First-principles data

Ag1 La1 Se3 Sr1 [Cmcm]
functional: PBEsol
remark: without LO-TO splitting
highest optical phonon frequency at Γ: 177 cm⁻¹

Ge3 Hf3 N8 [R3̄m]
functional: r2SCAN+D3(BJ)-ATM
remark: without LO-TO splitting
highest optical phonon frequency at Γ: 869 cm⁻¹

Ag6 Au1 Li1 Pt4 [I4/mmm]
functional: HSE06
remark: without LO-TO splitting
highest optical phonon frequency at Γ: 298 cm⁻¹

Ba2 O6 Pt1 Zr1 [Fm3̄m]
functional: r²SCAN
cell volume per atom: 13.8 A^3/atom

Bi1 Br1 Se1 [P6₃mc]
functional: r2SCAN+D4
cell volume per atom: 32.0 A^3/atom

Ba1 Cu2 Ge2 La1 [P4mm]
functional: r²SCAN
cell volume per atom: 23.7 A^3/atom

Al2 As1 Ga2 N3 [Cm]
functional: AM05
remark: doubtful: it includes the strain energy of another functional's geometry
formation energy referenced to the Cm phases of Ga₄N₃As and Al₄N₃As: -29.41 meV per atom

Ca2 La1 O6 Ta1 [R3̄]
functional: HSE06+BSE
remark: doubtful
binding energy of the lowest Q = 0 exciton: 0.902 eV
first bright exciton energy E_X: 4.967 eV
index of refraction at 589 nm (excitons included): 2.120

Ge1 Hf1 [P6₃/mmc], starting from the NiAs-type structure
functional: MS2
density of states within about 0.2 eV of the Fermi energy: 0.367 states/eV per atom
avg. Fermi velocity v_F: 4.475 10⁵ m/s
energy relative to the Fm3̄m phase: 120.2 meV per atom

I2 Mg2 Se1 [P3̄m1]
functional: PET-OMAD-S+D3(BJ) (machine-learned potential)
remark: without LO-TO splitting
highest optical phonon frequency at Γ: 311 cm⁻¹

As2 Bi2 Cd1 Hg1 [Pm]
functional: AM05
density of states within about 0.2 eV of the Fermi energy: 0.397 states/eV per atom

C1 Sc1 Zr3 [Pm3̄m], lattice parameters set to ScZr₃O values
functional: HSE06
calculated VBM–CBM gap: 0.00 eV

Cd1 Cu2 Ge1 S2 Se2 [Fmm2]
functional: PBEsol
remark: without LO-TO splitting
highest optical phonon frequency at Γ: 333 cm⁻¹

Al3 Ga1 In2 P6 [P1]
functional: r2SCAN+D3(BJ)-ATM
remark: doubtful: it includes the strain energy of another functional's geometry
formation energy referenced to the Cc phases of InAl₂P₃ and InGa₂P₃: 0.795 meV per atom

Ba1 Sr2 Zn1 [P4mm]
functional: PBEsol
remark: doubtful
avg. Fermi velocity v_F: 2.873 10⁵ m/s

Hg1 Mg4 Te6 Zn1 [P3m1]
functional: SevenNet-l3i5 (machine-learned potential)
arithmetic mean of the Voigt and Reuss shear moduli: 11.82 GPa
polycrystalline Young's modulus (Hill): 31.67 GPa
elastic stiffness c11: 48.92 GPa
elastic stiffness c12: 26.94 GPa
elastic stiffness c13: 22.33 GPa
elastic stiffness c33: 55.51 GPa

As1 Au1 Sr1 [P6₃/mmc]
functional: AM05
cell volume per atom: 24.2 A^3/atom

C1 N4 Ti2 [P3̄m1]
functional: LDA
bulk elastic modulus: 199 GPa

Ti2TaSb [P4/mmm]
functional: LDA
cell volume per atom: 17.0 A^3/atom

Hg1 O2 [Pa3̄], P = 5 GPa
functional: BEEF-vdW
remark: without LO-TO splitting
highest optical phonon frequency at Γ: 768 cm⁻¹

alpha-CdP₂
functional: BEEF-vdW
heat of formation: -0.12 eV/atom

H1 Li1 [R3m], -4.5% biaxial strain parallel to (0001), zero out-of-plane strain
functional: PBEsol
frequency of the lowest Γ-point optical mode (negative values denote imaginary frequencies): 245.1 cm⁻¹
average high-frequency dielectric constant: 4.503
directionally averaged long-wavelength refractive index: 2.122
birefringence (n_e − n_o): 0.053
measured: unstrained H1 Li1 (Fm-3m): electronic permittivity 3.6 (low temperature), refractive index 1.9847 (at 589.2 nm, 298 K, prism refraction)

Ti2Cd [I4/mmm]
functional: RPA@r2SCAN
heat of formation: -0.08 eV/atom

I6 Na2 Po1 [I4/m]
functional: PBEsol0
calculated VBM–CBM gap: 3.14 eV

Al2 As2 Ga1 Sb1 [I4̄m2]
functional: LDA
bulk elastic modulus: 68 GPa

Cu1 Ni1 Sr2 [Amm2]
functional: HSE06
frequency of the lowest Γ-point optical mode (negative values denote imaginary frequencies): 84.52 cm⁻¹

As1 Au2 Cs4 Sb1 [Amm2]
functional: AK13
calculated VBM–CBM gap: 1.98 eV

tetragonal BaPbO₃ [I4/mcm], (100) biaxial strain, ε = -2%
functional: r²SCAN
cell volume per atom: 15.4 A^3/atom
measured: unstrained BaPbO3 (C2/m): volume 15.47 Å³/atom (diffraction)

HfZrTiSe5S [Cm]
functional: r2SCAN+D3(BJ)
heat of formation: -1.51 eV/atom

Dy2CuAu [Fm-3m], +1.5% shear strain between [110] and [001]
functional: HSE06
calculated VBM–CBM gap: 0.00 eV

O2 Pd1 [P3̄m1]
functional: HSE06+D3
frequency of the lowest Γ-point optical mode (negative values denote imaginary frequencies): 542.1 cm⁻¹

Pb4S2SeTe [Cm]
functional: HSE06
calculated VBM–CBM gap: 0.94 eV